Calculations on monoclinic Rb2PbThSe4 (rubidium lead thorium selenide) (P2/m, no. 10) with r²SCAN+rVV10 yield a mh* (9° from a) of 0.40 m_e, a b-axis hole effective mass of 1.1 m_e and an effective hole mass along a direction tilted 9° from the normal to the a–b plane of 2.4 m_e.
With r²SCAN+rVV10, we obtain for rhombohedral Rb3Ag3MgBr8 (rubidium silver magnesium bromide) (R-3m, no. 166) a mh* (ab plane) of 2.1 m_e and a hole effective mass along c of 6.0 m_e.
With r²SCAN+rVV10, we obtain for triclinic C14H10BrNO2 (P-1, no. 2) an effective mass of holes at 2° to the b-axis of 2.9 m_e, a hole mass 3° off the bc-plane normal of 5.0 m_e and an effective hole mass along a direction tilted 11° from the normal to the a–b plane of 10 m_e.
With r2SCAN, we obtain for monoclinic K6U5O15(AsO4)2 (P2_1/c, no. 14) a hole effective mass perpendicular to the bc plane of 3.3 m_e and a hole effective mass along c of 4.5 m_e.
Calculations on Gd4N2S3 (C2/m) with r2SCAN yield an effective hole mass along a direction tilted 10° from the normal to the a–b plane of 0.43 m_e, a b-axis hole effective mass of 1.5 m_e and a mh* (10° from a) of 4.3 m_e.
With r²SCAN+U, we obtain for monoclinic BaMn2Si2O7 (C2/c, no. 15) a hole mass along an axis tilted 2° from [10−1] of 16 m_e and a b-axis hole effective mass of 32 m_e.
With r²SCAN+rVV10, we obtain for tetragonal VO(PO4) (vanadyl phosphate) (P4/nmm, no. 129) a mh* (ab plane) of 1.4 m_e and a hole effective mass along c of 5.0 m_e.
Calculations on monoclinic La5O2NS4 (C2/m, no. 12) with r2SCAN yield a b-axis hole effective mass of 0.84 m_e and an a-axis hole mass mh,a of 20 m_e.
Calculations on triclinic C24H38N8O8 (P-1, no. 2) with r²SCAN+rVV10 yield a hole mass 9° off the bc-plane normal of 6.8 m_e and an effective mass of holes at 4° to the b-axis of 13 m_e.
Calculations on orthorhombic Tl2PdI2Cl2 (Pmm2, no. 25) with r²SCAN+rVV10 yield an a-axis hole mass mh,a of 0.48 m_e, a b-axis hole effective mass of 0.80 m_e and a hole effective mass along c of 0.82 m_e.
With r²SCAN+rVV10, we obtain for monoclinic Rb2CaBe2Se4 (rubidium calcium beryllium selenide) (C2/m, no. 12) a b-axis hole effective mass of 0.31 m_e, a hole mass 14° off the bc-plane normal of 6.9 m_e and a hole effective mass mh* at 14° from [001] of 15 m_e.
With r²SCAN+rVV10, we obtain for orthorhombic BaSrMgP2 (barium strontium magnesium phosphide) (Cmc2_1, no. 36) a hole effective mass along c of 0.65 m_e, an a-axis hole mass mh,a of 0.66 m_e and a b-axis hole effective mass of 1.4 m_e.
With r2SCAN, we obtain for orthorhombic BaSrCaWO6 (P222, no. 16) a b-axis hole effective mass of 3.0 m_e, an a-axis hole mass mh,a of 3.2 m_e and a hole effective mass along c of 6.0 m_e.
With r2SCAN, we obtain for orthorhombic Ba3B2N4 (barium nitridoborate) (Immm, no. 71) a b-axis hole effective mass of 0.74 m_e, a hole effective mass along c of 1.5 m_e and an a-axis hole mass mh,a of 1.5 m_e.
With r²SCAN+rVV10, we obtain for triclinic C2H6OSe (P-1, no. 2) a hole mass along an axis tilted 6° from [1−1−1] of 5.0 m_e, a hole mass along an axis tilted 11° from [101] of 5.8 m_e and a hole mass along an axis tilted 20° from [110] of 9.8 m_e.
With r2SCAN, we obtain for hexagonal Bi2Si3O9 (P6_3/m, no. 176) a mh* (ab plane) of 2.5 m_e and a hole effective mass along c of 1.5 m_e.
Calculations on CsSbP2S7 (C2) with r²SCAN+rVV10 yield an a-axis hole mass mh,a of 2.3 m_e, a b-axis hole effective mass of 3.3 m_e and a mh* (⊥ ab plane) of 5.3 m_e.
Calculations on rhombohedral molybdenum disulphide with r²SCAN+rVV10 yield a mh* (ab plane) of 0.70 m_e and a hole effective mass along c of 0.87 m_e. Experimentally, MoS2 (2H, P63/mmc) has a hole mass of 0.8 m_e (in the basal plane, 20 K, ARPES).
Calculations on monoclinic CsAg(SeO4)2 (C2/m, no. 12) with r2SCAN yield a b-axis hole effective mass of 1.3 m_e and a hole mass 19° off the bc-plane normal of 5.9 m_e.
With r²SCAN+rVV10, we obtain for triclinic C20H13Br2P (P-1, no. 2) an effective mass of holes at 6° to the b-axis of 5.0 m_e, a hole mass 19° off the bc-plane normal of 19 m_e and an effective hole mass along a direction tilted 8° from the normal to the a–b plane of 27 m_e.
With r²SCAN+rVV10, we obtain for PbIn2I8 (C2/m) a b-axis hole effective mass of 1.2 m_e, an effective mass of holes in the [10−1] direction of 1.9 m_e and an effective hole mass along a direction tilted 24° from the normal to the a–b plane of 2.6 m_e.
Calculations on orthorhombic RbCu2I3 (rubidium copper iodide) (Pnma, no. 62) with r²SCAN+rVV10 yield an a-axis hole mass mh,a of 6.4 m_e, a b-axis hole effective mass of 7.6 m_e and a hole effective mass along c of 9.6 m_e.
With r²SCAN+U, we obtain for olivine-type lithium iron arsenate an a-axis hole mass mh,a of 9.4 m_e.
Calculations on CeFeCl6 (C2/m) with r²SCAN+U+rVV10 yield a hole mass along an axis tilted 3° from [101] of 46 m_e.
With r2SCAN, we obtain for orthorhombic PbAsO2F (Cmcm, no. 63) a b-axis hole effective mass of 0.44 m_e, a hole effective mass along c of 4.4 m_e and an a-axis hole mass mh,a of 5.3 m_e.
With r²SCAN+U, we obtain for monoclinic Rb2Co(SO4)2·6H2O (P2_1/c, no. 14) a hole effective mass along c of 34 m_e.
With r²SCAN+U, we obtain for BaMnRuO6 (P312) a mh* (ab plane) of 0.76 m_e and a hole effective mass along c of 4.1 m_e.
With r2SCAN, we obtain for Sr3ZnTc2O9 (P-3m1) a mh* (ab plane) of 1.9 m_e and a hole effective mass along c of 10 m_e.
With r2SCAN, we obtain for orthorhombic Cu2Cr3TaS8 (copper chromium tantalum sulfide) (Pmna, no. 53) a b-axis hole effective mass of 0.32 m_e, a hole effective mass along c of 1.1 m_e and an a-axis hole mass mh,a of 1.6 m_e.
With r2SCAN, we obtain for monoclinic Cu2HgSiSe2S2 (C2, no. 5) an effective hole mass along a direction tilted 19° from the normal to the a–b plane of 0.41 m_e, a b-axis hole effective mass of 0.83 m_e and a mh* (19° from a) of 2.7 m_e.
Calculations on Ba3GaSe4Cl (Pnma) with r²SCAN+rVV10 yield a b-axis hole effective mass of 1.1 m_e, a hole effective mass along c of 1.3 m_e and an a-axis hole mass mh,a of 4.2 m_e.
Calculations on orthorhombic Rb2As3 (rubidium arsenide) (Fmmm, no. 69) with r²SCAN+rVV10 yield a b-axis hole effective mass of 0.39 m_e, an a-axis hole mass mh,a of 0.72 m_e and a hole effective mass along c of 1.4 m_e.